r2SCAN+U predicts that LiTiO2 (Fddd) has a largest atomic moment of 0.65 μB, a magnetisation of 0.00 T and a lead of parallel spins over the best other order of -33 meV per magnetic atom.

r2SCAN gives Fe2Mn5H13 (R3) a largest atomic moment of 3.74 μB, a magnetisation of 0.00 T, a size of the spin polarisation at Fermi level of 0.00 % and a lead of parallel spins over the best other order of -164 meV per magnetic atom.

r2SCAN gives Ho3OsO7 (C2221) (remark: 4f moments left out) a largest atomic moment of 1.34 μB, a magnetisation of 0.00 T and a lead of parallel spins over the best other order of -41 meV per magnetic atom.

r2SCAN+U gives Cs2FeO4 (Pnma) (remark: the magnetic order is undecided) a largest atomic moment of 1.43 μB, a magnetisation of 0.16 T and a lead of parallel spins over the best other order of 0.0 meV per magnetic atom.

r2SCAN+U gives W2V2BiTbO12 (P21) (remark: 4f moments left out) a largest atomic moment of 1.47 μB, a magnetisation of 0.21 T and a lead of parallel spins over the best other order of 1 meV per magnetic atom.

r2SCAN+U gives TiFeBiPbO6 (R3) a largest atomic moment of 3.92 μB, a magnetisation of 0.00 T and a lead of parallel spins over the best other order of -11 meV per magnetic atom.

r2SCAN+U predicts that NaCr(SeO3)2 (P3) has a largest atomic moment of 2.44 μB, a magnetisation of 0.00 T and a lead of parallel spins over the best other order of -3.7 meV per magnetic atom.

r2SCAN predicts that Co3Mn3Ge2Te4 (P-6m2) (remark: the magnetic order is undecided) has a largest atomic moment of 3.76 μB, a magnetisation of 0.67 T, a size of the spin polarisation at Fermi level of 9 % and a lead of parallel spins over the best other order of 3 meV per magnetic atom.

r2SCAN+U gives Ti2Cu3Na6GeO12 (P-1) (remark: the magnetic order is undecided) a largest atomic moment of 0.69 μB, a magnetisation of 0.14 T and a lead of parallel spins over the best other order of 0.0 meV per magnetic atom.

r2SCAN predicts that RuBa4O6 (R-3c) has a largest atomic moment of 1.17 μB, a magnetisation of 0.00 T and a lead of parallel spins over the best other order of -3 meV per magnetic atom.

r2SCAN predicts that Mn5Ca2Ba7O20 (R-3m) has a largest atomic moment of 2.43 μB, a magnetisation of 0.00 T and a lead of parallel spins over the best other order of -21 meV per magnetic atom.

r2SCAN predicts that 1T-chromium ditelluride (P-3m1) (remark: the magnetic order is undecided) has a largest atomic moment of 2.98 μB, a magnetisation of 0.37 T, a size of the spin polarisation at Fermi level of 27 % and a lead of parallel spins over the best other order of 2 meV per magnetic atom. Measurements on CrTe2 (P-3m1) find a saturation moment per atom of 0.7 μB (magnetisation).

r2SCAN predicts that PtIr2Ti12Si (Fm-3) has a largest atomic moment of 0.27 μB, a magnetisation of 0.00 T, a size of the spin polarisation at Fermi level of 0.00 % and a lead of parallel spins over the best other order of -6 meV per magnetic atom.

r2SCAN predicts that ZnMnS2 (I-42d) has a largest atomic moment of 4.13 μB, a magnetisation of 0.00 T and a lead of parallel spins over the best other order of -113 meV per magnetic atom.

PBEsol gives CrSc2C3 (P63/mmc) (remark: the magnetic order is undecided) a largest atomic moment of 0.56 μB, a magnetisation of 0.00 T, a size of the spin polarisation at Fermi level of 0.00 % and a lead of parallel spins over the best other order of -3 meV per magnetic atom.

r2SCAN predicts that elpasolite FeNaK2F6 has a largest atomic moment of 4.02 μB, a magnetisation of 0.00 T and a lead of parallel spins over the best other order of -1 meV per magnetic atom.